{"formula": "ordered W₀.₃₇₅Mo₀.₆₂₅N", "sg": "P-3m1", "case": "6 GPa", "xc": "DFT (PBEsol)", "atomic volume [A^3/atom]": 9.7}
{"formula": "ZrSn₂Si₃O₁₂", "sg": "P1", "xc": "DFT (PBEsol)", "electron band mass [mₑ]": 0.63}
{"formula": "NbWS₄", "sg": "Cm", "case": "uniaxially strained by +1.6% along [001]", "xc": "PBE+D3(BJ)", "maximum first-shell bond length around tungsten [Å]": 2.422, "average lateral strain [%]": -0.271}
{"formula": "YRu₂RhSi₂", "sg": "Cmmm", "xc": "DFT (PBEsol)", "atomic volume [A^3/atom]": 15.8}
{"formula": "Cd6S3Se2Te", "sg": "P31m", "xc": "Stillinger-Weber (force field)", "softest optical mode frequency at q = 0 (negative if unstable) [1/cm]": 79.46}
{"formula": "BaPbSr₂Hf₄O₁₂", "sg": "I4/mmm", "case": "5 GPa", "xc": "DFT (PBE)", "cell parameter a [Å]": 5.836, "lattice parameter c [Å]": 16.51, "density [g cm⁻³]": 8.418, "mean nearest-neighbour distance [Å]": 2.225, "shortest Hf nearest-neighbour distance [Å]": 2.046, "maximum first-shell bond length around hafnium [Å]": 2.082}
{"formula": "cubic CoZrF₆", "xc": "DFT (PBE)", "remark": "not the ground state", "density [g cm⁻³]": 3.269, "mean nearest-neighbour distance [Å]": 2.028, "cell parameter a [Å]": 8.127, "⟨d_NN⟩ (Co site, 6-fold coordination) [Å]": 2.037, "experiment": "a = 8.021 Å (ordered ReO3 type, cubic, 298 K)"}
{"formula": "MoReSe₄", "case": "nanosheet, biaxially strained in plane by +3%", "xc": "DFT (PBE)", "work function [eV]": 4.28}
{"formula": "YInSiGeO7", "sg": "P1", "xc": "DFT (r2SCAN)", "atomic volume [A^3/atom]": 12.9}
{"formula": "YGa₂AlN₄", "sg": "P-42m", "xc": "PET-OMat-S (machine-learned potential)", "softest optical mode frequency at q = 0 (negative if unstable) [1/cm]": 163.7}
{"formula": "ordered Sn₀.₁₂₅Si₀.₈₇₅", "sg": "Pm", "xc": "DFT (PBE)", "theoretical electronic band gap [eV]": 0.00}
{"formula": "CoZn5O6", "sg": "P3m1", "xc": "DFT (PBEsol)", "largest single-site spin moment (m_max) [μ_B]": 2.520}
{"formula": "Ta₂WMoS₈", "sg": "Cm", "xc": "optB88-vdW", "remark": "doubtful: it includes the strain energy of another functional's geometry", "E_f [eV atom⁻¹]": -1.12}
{"formula": "Cs₂RbI₃", "sg": "I4/mmm", "case": "uniaxially strained by -1.5% along [001]", "xc": "MACE-MPA-0+D3(BJ) (machine-learned potential)", "softest optical mode frequency at q = 0 (negative if unstable) [1/cm]": 11.36}
{"formula": "SnGe₂O₆", "sg": "C2", "xc": "DFT (PBE)", "atomic volume [A^3/atom]": 15.6}
{"formula": "ordered Ge₀.₇Si₀.₃", "sg": "R3m", "case": "+1% biaxial strain in (11-20), no Poisson relaxation", "xc": "GFN1-xTB (tight binding)", "theoretical electronic band gap [eV]": 0.22}
{"formula": "In5As4Sb", "sg": "R3m", "xc": "MACE-MPA-0+D3(BJ) (machine-learned potential)", "atomic volume [A^3/atom]": 29.9}
{"formula": "GaAlO₃", "sg": "Pm-3m", "xc": "DFT (PBEsol)", "E_f [eV atom⁻¹]": -1.59}
{"formula": "Hf3Si3N8", "sg": "R3", "xc": "DFT-LDA", "density [g cm⁻³]": 7.716, "mean nearest-neighbour distance [Å]": 1.796, "cell parameter a [Å]": 9.073, "lattice parameter c [Å]": 6.628, "⟨d_NN⟩ (Hf site, 4-fold coordination) [Å]": 2.071}
{"formula": "Ba₂CaTeO₆", "sg": "I4/m", "xc": "DFT-LDA", "density [g cm⁻³]": 6.263, "cell parameter a [Å]": 5.859, "experiment": "Ba2CaTeO6 (perovskite-type, Fm-3m): density 6.04 g/cm³ (X-ray density)"}
{"formula": "Cd₂Mg₂S₃Se", "sg": "Pmm2", "xc": "PET-MAD-S 1.6+D3(BJ) (machine-learned potential)", "bulk elastic modulus [GPa]": 58}
{"formula": "InGa₂ScN₄", "sg": "P3m1", "case": "uniaxially strained by +1% along [0001]", "xc": "DFT (PBEsol)", "cell parameter a [Å]": 3.334, "lattice parameter c [Å]": 10.92, "density [g cm⁻³]": 5.609, "mean nearest-neighbour distance [Å]": 2.004, "shortest Ga nearest-neighbour distance [Å]": 1.943, "maximum first-shell bond length around gallium [Å]": 2.018}
{"formula": "ordered Sn₀.₂₅Si₀.₇₅O₂", "sg": "Cmmm", "case": "uniaxially strained by +1.2% along [100]", "xc": "DFT (PBEsol)", "remark": "without LO-TO splitting", "highest Γ-point phonon frequency [1/cm]": 891}
{"formula": "B₁₂GeC₂", "sg": "Cm", "case": "uniaxially strained by -1.2% along [001]", "xc": "rev-vdW-DF2", "remark": "doubtful", "hole effective mass (harmonic mean over directions) [mₑ]": 0.728}
{"formula": "Re3S5Se", "case": "sheet", "xc": "DFT (PBE)", "remark": "doubtful: it includes the strain energy of another functional's geometry", "E_f [eV atom⁻¹]": -0.33}
{"formula": "layered perovskite Sr₂MoO₄", "case": "uniaxially strained by -1.2% along [110]", "xc": "WC", "DOS within ~0.2 eV of E_F [states/eV per atom]": 0.342}
{"formula": "Si₃CGe₂", "sg": "Imm2", "case": "+4.5% isotropic strain within the (001) plane", "xc": "GFN1-xTB (tight binding)", "theoretical electronic band gap [eV]": 0.00}
{"formula": "Cr₄AlSnC₂", "sg": "P-6m2", "case": "-2.4% isotropic strain within the (0001) plane", "xc": "PET-OMat-S (machine-learned potential)", "atomic volume [A^3/atom]": 11.7}
{"formula": "NiIn₄", "sg": "I4/mmm", "xc": "PET-OMat-S (machine-learned potential)", "E_f [eV atom⁻¹]": 0.00}
{"formula": "AuCu3-type YSn₃", "sg": "Pm-3m", "xc": "DFT-LDA", "Hill-averaged Poisson ratio": 0.355, "polycrystalline longitudinal elastic wave velocity v_l [km s⁻¹]": 3.602, "transverse wave speed c_T in a polycrystalline solid [km s⁻¹]": 1.706, "θ_D from elastic constants [K]": 197.3, "experiment": "Debye temperature 210 K (calorimetric)"}
{"formula": "Mn₃Fe₂O₆", "sg": "P1", "xc": "PBE+U", "largest single-site spin moment (m_max) [μ_B]": 4.570}
{"formula": "SrCaSi", "sg": "Pnma", "case": "+1% isotropic strain within the (001) plane", "xc": "DFT (PBEsol)", "electron band mass [mₑ]": 0.23}